First-principles data

In2SeS [R3m], sheet, 2 layers by r2SCAN+D3(BJ) (remark: doubtful) -> valence band maximum below the vacuum level 6.25 eV
half-Heusler NbRuSb [No. 216], (110) surface, film thickness 4.4 Å by r2SCAN meta-GGA -> valence band maximum below the vacuum level 4.14 eV
Sb₄Se₃Te₃ [No. 12], (010) surface, film thickness 8.3 Å by DFT (PBEsol) -> valence band maximum below the vacuum level 4.93 eV
HfPtS₂Se₂ [No. 6], atomically thin sheet, 1 monolayer by PBE0@PBE (remark: doubtful) -> valence band maximum below the vacuum level 6.23 eV
Sb₂Te₃ [No. 62], atomically thin sheet, 1 monolayer by HSE06@PBE -> valence band maximum below the vacuum level 5.03 eV
MgTiO₃, Cl on the O site in a sheet, 1 of 18 replaced by WC (remark: doubtful) -> valence band maximum below the vacuum level 2.62 eV
InAlAs2 [P3m1], (11-20) surface, 4.1 Å film by r2SCAN meta-GGA -> valence band maximum below the vacuum level 5.75 eV
Ba₂SnO₄, (001)-cut slab, thickness ~13 Å, Sr replacing the outermost Ba atoms by HSE06@PBE -> valence band maximum below the vacuum level 5.81 eV
GaAl2As3 [I-4m2], (100) surface, 4.0 Å film by DFT (PBE) -> valence band maximum below the vacuum level 5.48 eV
Sc₃Ga₂N₅ [No. 139], (110) surface, film thickness 4.4 Å by DFT-LDA -> valence band maximum below the vacuum level 4.21 eV
Ge, (110) surface, hydrogen-terminated film, 10.0 Å thick by rSCAN -> valence band maximum below the vacuum level 4.57 eV
Bi₄S₃Te₃ [No. 12], atomically thin sheet, layer count 2 by PBE+D3(BJ) -> valence band maximum below the vacuum level 5.08 eV
beta-Si₃N₄, (0001) surface, film thickness 5.9 Å by DFT (PBE) -> valence band maximum below the vacuum level 6.15 eV
zinc blende MgTe, (110) surface, film thickness 11.5 Å by HSE06 hybrid DFT -> valence band maximum below the vacuum level 6.36 eV
In₈Te₄Se₃S, atomically thin sheet by HSE06 hybrid DFT (remark: doubtful) -> valence band maximum below the vacuum level 5.67 eV
AlSb [F-43m], (110) surface, 8.8 Å film by DFT (PBE) -> valence band maximum below the vacuum level 4.86 eV [lab value: ionisation energy 5.22 eV ((110) face)]